Computed values

Crystal; Space group; System; experimental value; Theory; Computed band-gap energy [eV]
ordered Al0.5In0.25Ga0.25P0.75As0.25; No. 8; -; -; DFT (PBE); 1.28
TlBS3 (010); No. 14; 5.9 Å thin film; -; HSE06@PBE; 3.09
ordered Mg0.5Cd0.5S0.5Se0.5 (11-20); No. 160; 6.2 Å thin film; -; hybrid DFT (HSE06); 3.23
rock-salt CsI; -; -; CsI (Pm-3m): band gap 6.2 eV; DFT (PBE); 3.98
HfSSe; C2/m; -; -; HSE06@PBE; 1.53
Ag5PS4Cl2; No. 38; -; optical gap 2.71 eV (at room temperature, by diffuse reflectance); RPBE; 1.43
SnSi2CGe2; P3m1; (11-20) surface, 3.8 Å film; -; HSEsol; 1.18
SnSi3; Cm; -; -; HSE06@PBE; 0.68